DFT results

KLaO2 (space group R-3m) (+2.4% biaxial strain in the (10-10) plane) was studied in GGA-PBEsol, where its computed band gap equals 3.63 eV.
SnMg<sub>2</sub>GeO<sub>6</sub> (space group R3) (+2.25% shear strain between [1-100] and [0001]) was studied in HSE06@PBE, where its computed band gap equals 5.16 eV.
Within DFT-LDA, SnGeSe<sub>2</sub> (space group Pmc2<sub>1</sub>) (+1.5% biaxial strain in the (001) plane) is found to have a mean electron effective mass of 0.25 m_e.
Within revPBE+D3(BJ), InLiCs<sub>2</sub>Cl<sub>6</sub> (space group P4/mmm) is found to have a volume of 29.4 Å³/atom. Experiment gives InLiCs2Cl6 (R-3m) a volume of 28.02 Å³/atom (diffraction).
SrZn2Sb2 (space group P-3m1) (at 4 GPa) was studied in WC (remark: doubtful), where its density of states within about 0.2 eV of the Fermi level equals 0.045 states/eV per atom.
Within GGA-PBE, CaB2SnO6 (space group R-3) (-0.5% biaxial strain in the (10-10) plane) is found to have a lattice constant c of 16.27 Å, a density of 4.046 g/cm³, a mean distance to the nearest neighbour of 1.556 Å, a shortest distance from Sn to its first shell of neighbours of 2.085 Å, a longest distance from Sn to its first shell of neighbours of 2.092 Å and a strain normal to the (10-10) plane of 0.328 %. In the lab, unstrained CaB2SnO6 (R-3) shows a = 4.86, c = 15.95 Å. In the lab, unstrained CaB2SnO6 (nordenskioldine, dolomite type, R-3) shows a density of 4.2 g/cm³ (measured specific gravity).
Within WC, HfWS5 (space group I4mm) (at 1 GPa) is found to have a density of states within about 0.2 eV of the Fermi level of 0.469 states/eV per atom.
Ni<sub>2</sub>PdPtGe<sub>4</sub> (space group Pm) was studied in MACE-MPA-0 (machine-learned potential), where its bulk modulus equals 124 GPa.
Within rSCAN, rock-salt silver(I) chloride (space group Fm-3m) (remark: without LO-TO splitting) is found to have a highest zone-center phonon frequency of 116 cm-1. In experiments on AgCl (Fm-3m), the highest zone-centre phonon is 105 cm⁻¹ (290 K, far-infrared reflection).
Within GGA-PBEsol, Sn<sub>2</sub>LaNaO<sub>6</sub> (space group Fm-3m) is found to have a volume of 13.5 Å³/atom.
lonsdaleite elemental silicon (+2.4% uniaxial strain along [0001], other dimensions held) was studied in GW (G₀W₀@LDA), where its computed smallest direct gap equals 1.774 eV. As measured, unstrained Si (Fd-3m) has a smallest direct gap of 3.48 eV.
Nb<sub>3</sub>Ta<sub>2</sub>Ti<sub>3</sub>C<sub>4</sub> (space group P3m1) (+1.2% biaxial strain in the (0001) plane) was studied in GGA-PBEsol, where its computed band gap equals 0.00 eV.